Simulation summary

W3MoSe4Te4 (#156), Br(Se) (site 3 of 4), 1 in 12 / LDA / calculated E_gap (HOMO-LUMO) 0.000 eV
Mo2S3Te (Cm) / PBE+D3(BJ) / calculated band gap 0.63 eV
GeSnO4 (Cmmm) / GGA-PBE (remark: doubtful: it includes the strain energy of another functional's geometry) / formation enthalpy -1.59 eV/atom
MgCd2O3 (P3m1), (11-20) surface, 8.7 Å film / GGA-PBE / electron affinity χ 4.57 eV
wurtzite indium nitride(10-10) slab, 15.3 Å film / CHGNet 0.3.0 (machine-learned potential) / specific surface energy 0.65 J/m²
PTaC2(11-20) slab (#160), 15.2 Å film / r²SCAN+SOC / electron work function 3.65 eV
chalcopyrite silver gallium sulfide(110) slab (#122), 6.1 Å film / GGA-PBE / average nearest-neighbor distance ⟨d_NN⟩ 2.305 angstrom / separation of the film's two opposite outermost atomic planes 4.854 angstrom / shortest interatomic contact 2.186 angstrom
MoSSe (#8), ultrathin sheet, 2 layers / LDA (remark: doubtful) / E_vac − E_VBM 5.22 eV
rock-salt sodium bromide / GGA-PBEsol / cell volume per atom 25.9 Å³/atom [measured: volume 26.65 Å³/atom (305 K, diffraction)]
hafnium tantalum silicide HfTaSi (#62), Ta(Hf)⁰, 24-atom cell / GGA-PBEsol / mean radial shift ⟨Δr⟩ of the defect's first neighbours (negative if inward) -0.021 angstrom / maximum host-atom displacement 0.031 angstrom
chalcopyrite lithium gallium selenide / r²SCAN / calculated direct gap E_g,dir 2.704 eV [measured: band gap 3.4 eV (powder, optical band gap)]
intermetallic Mn2Fe3(001) slab (#71), 12.5 Å film / GGA-PBE (remark: doubtful) / net magnetic moment μ 0.49 Bohr magnetons per atom
BaSrZrTiO6 (F-43m), Fe substituting for Zr, 1 in 4 / GGA-PBE / cell parameter a 8.127 angstrom / mean distance between the dopant and its 6 nearest neighbours 1.964 angstrom / volume change per atom -1.853 %
Ta2O5 (Cmmm), Ge substituting for Ta, under +0.8% of biaxial strain in the (001) plane, 1 in 12 / GGA-PBEsol / cell parameter a 3.870 angstrom / b-axis length 13.11 angstrom / lattice constant c 3.832 angstrom / mean distance between the dopant and its 6 nearest neighbours 1.945 angstrom / volume change per atom -0.647 %
NbNiAl2 (I-4m2) / MACE-MPA-0 (machine-learned potential) / elastic modulus C44 48.21 GPa
Sn3GeC4 (#6) / GGA-PBE / density of states within about 0.4 eV of the Fermi energy 0.118 states/eV per atom / mixing energy relative to GeC and SnC in the R-3m structure 44.37 meV atom⁻¹
SnGe (Pmma), (001) surface, 18.8 Å film, hydrogen-capped / rVV10 / electron work function 4.73 eV
Zr2TeSe3, ultrathin sheet / GGA-PBEsol / electron work function 5.10 eV
CdI2-type MgI2 (P-3m1), sheet, 4 layers / HSE06@PBE / calculated band gap 4.56 eV
SnHf2SiO8 (Imm2) / GGA-PBE / longitudinal wave velocity of the polycrystalline aggregate 6.549 km s⁻¹ / shear sound speed (polycrystalline) 3.533 km s⁻¹ / Θ_D (elastic) 519.2 K
As2Sb2SeTe5 (Cm), S substituting for Te (site 3 of 5), 1 in 15 / GGA-PBE / cell parameter a 7.191 angstrom / b-axis length 4.150 angstrom / lattice constant c 20.72 angstrom / mean distance between the dopant and its 6 nearest neighbours 3.096 angstrom / volume change per atom 0.136 %
Ni4SiGe3 (#6) / GGA-PBEsol / density of states within about 0.4 eV of the Fermi energy 0.329 states/eV per atom
half-Heusler ZrCoSb, Si(Sb), 1 in 8 / r²SCAN / substitution energy E_sub 0.92 eV
indium aluminum oxide InAlO3 (#155), N(O) (next to 2 Al and 2 In), 1 in 24 / GGA-PBEsol / cell parameter a 5.194 angstrom / lattice constant c 13.61 angstrom / mean distance between the dopant and its 4 nearest neighbours 2.050 angstrom / volume change per atom 0.488 %
intermetallic Ru2Ni2Cu(001) slab (#12), 5.4 Å film / GGA-PBEsol / electron work function 5.02 eV
PdCuSn2 (Pnnm), (010) surface, 10.6 Å film / GGA-PBEsol / average nearest-neighbor distance ⟨d_NN⟩ 2.635 angstrom / separation of the film's two opposite outermost atomic planes 9.055 angstrom / shortest interatomic contact 2.622 angstrom
ZrTiSi2 (Pmn21), (100) surface, 5.6 Å film / GGA-PBEsol / specific surface energy 2.07 J/m²
monoclinic sodium hydroxide(010) slab (#11), 8.4 Å film / HSE06@PBE / calculated band gap 4.28 eV
cristobalite-type germanium dioxide(001) slab (#92), 5.4 Å film / HSE06@PBE / calculated direct gap E_g,dir 3.812 eV [measured: bulk GeO2 (rutile, P42/mnm): band gap 4.68 eV (10 K, optical absorption)]
Ge3Si3N8 (#174), V(N)⁰ (next to 3 Ge), 28-atom cell, from the pure elements / GGA-PBEsol / ΔE_f 3.14 eV
potassium mercury arsenide K2HgAs (#194), (10-10) surface, 9.0 Å film / GGA-PBEsol / average nearest-neighbor distance ⟨d_NN⟩ 3.090 angstrom / separation of the film's two opposite outermost atomic planes 7.696 angstrom / shortest interatomic contact 2.782 angstrom
Na2LiRh3O6 (C2/m) / SevenNet-l3i5 (machine-learned potential) / shear sound speed (polycrystalline) 2.868 km s⁻¹ / Θ_D (elastic) 432.7 K